| Formula | Symmetry | Case | measured | Method | Atomic volume [A^3/atom] |
|---|---|---|---|---|---|
| ZrSnSe2S2 | No. 81 | under an applied pressure of 1.5 GPa | - | PBEsol | 26.6 |
| Li4CdN2 | No. 12 | (0001)-plane biaxial strain: -2.4% | - | r²SCAN+D4 | 10.5 |
| Ba2Ru3O8 | No. 12 | (001)-plane biaxial strain: -1.2% | - | PBEsol | 14.4 |
| TaWSSe3 | No. 164 | under an applied pressure of 8 GPa | - | HSE06+D3(BJ) | 17.5 |
| Ti3RuCoCu | No. 139 | (001)-plane biaxial strain: +0.75% | - | r2SCAN | 14.2 |
| B6As5Sb | No. 6 | (100)-plane biaxial strain: -3% | - | PET-OMat-S (machine-learned potential) | 14.0 |
| YSc2GaN4 | No. 1 | Cm ordering, 46% unlike pairs | - | MACE-MPA-0 (machine-learned potential) | 12.1 |
| InSb | No. 63 | - | InSb (F-43m): volume = 33.85 Å³/atom (diffraction) | OFR2 | 27.7 |
| rutile MgF2 | - | (001)-plane biaxial strain: -1% | unstrained MgF2 (P42/mnm): volume = 10.88 Å³/atom (diffraction) | PBEsol | 10.7 |
| Mn5CoNi | No. 160 | (0001)-plane biaxial strain: +1% | - | PBEsol | 10.4 |
| Zr2TiS4Se2 | No. 156 | - | - | rev-vdW-DF2 | 22.1 |
| AgCu5 | No. 189 | - | - | BLYP | 13.5 |
| BaSeP2O8 | No. 12 | - | - | r2SCAN | 13.8 |
| Na2Hg2CaBi2 | R-3m | - | - | PBEsol | 29.3 |
| Mg2SeS | No. 115 | - | - | r2SCAN | 24.3 |
| Pt5GeP | No. 123 | - | - | MACE-MPA-0 (machine-learned potential) | 15.6 |